LAK run on In4AlGaN6 [Cm] finished: computed lowest direct band-gap energy E_dir = 1.144 eV
HSE06@PBE run on cubic ordered Sn0.75Si0.25C [P-43m], +0.8% biaxial strain in the (001) plane finished: computed lowest direct band-gap energy E_dir = 2.373 eV
r2SCAN run on 2H-CSi finished: computed lowest direct band-gap energy E_dir = 4.434 eV [expt.: CSi (cubic, F-43m): smallest direct gap = 6.0 eV (300 K)]
HSE06@PBE run on inverse perovskite BaF3Li finished: computed lowest direct band-gap energy E_dir = 8.896 eV [expt.: band gap = 9.8 eV]
PBEsol+D3(BJ) run on WMoTe4 [P-6m2] finished: computed lowest direct band-gap energy E_dir = 0.803 eV
PBE0@PBE run on monoclinic ordered Cd0.25Zn0.75O [Cm] finished: computed lowest direct band-gap energy E_dir = 2.679 eV [expt.: Cd0.25Zn0.75O (alloy, P63mc): band gap = 2.46 eV (film, near-band-edge luminescence)]
rVV10 run on 2H-S2W, +1.5% biaxial strain in the (0001) plane finished: computed lowest direct band-gap energy E_dir = 1.522 eV [expt.: unstrained S2W (P63/mmc): smallest direct gap = 1.97 eV (spectroscopic ellipsometry)]
HSE06 run on rhombohedral ordered GeZr0.5Ti0.5O3 [R3m] finished: computed lowest direct band-gap energy E_dir = 3.830 eV